DFT results

- fcc Cr: LDA volume 11.1 Å³ per atom [measured: volume 12.46 Å³/atom (diffraction)]
- zinc-blende GaN: r²SCAN+D3(BJ) volume 11.6 Å³ per atom [measured: GaN (P63mc): volume 11.52 Å³/atom (diffraction)]